W2Cr5 (C2/m); DFT (PBEsol); ΔHf: 0.1 eV/atom
AgAl3, (100) film, about 10 Å thick ({111} on the underlying cubic axes); DFT (PBE); average DOS within approximately ±0.2 eV of the Fermi level: 0.348 states/eV per atom
Mg2PCl (P3m1); GLLB-SC; calculated minimum direct band gap: 3.797 eV
LaH3 (Fm-3m), (110) surface, 7.9 Å film; DFT (PBE); ionisation energy: 3.0 eV
Al3PAs2 (I-4m2), neutral P vacancy (V_P), 30-atom simulation cell; AM05; total magnetic moment per cell: 1 μ_B; maximum local spin moment: 0.137 μ_B
WMoPt2 (Pmm2); rSCAN; bulk modulus: 311 GPa
RuSn2 (I4/mcm); DFT (PBEsol); ΔHf: -0.2 eV/atom
Si3GeSn2 (100) surface (Imm2), H-terminated 4.1 Å slab; DFT (PBE); E_vac − E_CBM: 3.3 eV
BaMnAu2 (110) surface (P4/mmm), t_film = 7.3 Å; DFT (PBEsol); average DOS within approximately ±0.2 eV of the Fermi level: 0.651 states/eV per atom; spin polarization near the Fermi level: -42.91 %; maximum local spin moment: 4.039 μ_B
xenotime-type lutetium orthoarsenate; PET-OMat-S (machine-learned potential); mean atomic volume: 13 A^3/atom [lab value: volume = 12.53 Å³/atom (diffraction)]
Ti3Te4 (C2/m), (001) surface, 6.2 Å film; PET-OMat-S (machine-learned potential); surface energy σ: 0.6 J/m2
SnGeS2Se2 (Pm), freestanding sheet, 3-layer-thick film; DFT (LDA) (remark: doubtful: the gap is so narrow that the bands may be crossed or inverted); calculated band gap Eg: 0.0 eV
NiCuAl2 (100) surface (Imm2), t_film = 8.2 Å; DFT (LDA) (remark: doubtful: it includes the strain energy of another functional's geometry); surface energy σ: 1.6 J/m2
CdHg5Zn2S4Se4 (Amm2); DFT (r2SCAN); mass density: 6.774 g/cm³; mean NN distance: 2.492 Å; a: 8.409 Å; cell length b: 8.292 Å; unit-cell parameter c: 11.88 Å; avg. distance from Cd to its 4 NNs: 2.594 Å
ditantalum silicide (I4/mcm), neutral Ta vacancy (V_Ta), 24-atom supercell, Si-rich conditions; PET-OMAD-S (machine-learned potential); E_form: 2.1 eV
cubic palladium diselenide; optB86b-vdW; average DOS within approximately ±0.4 eV of the Fermi level: 0.591 states/eV per atom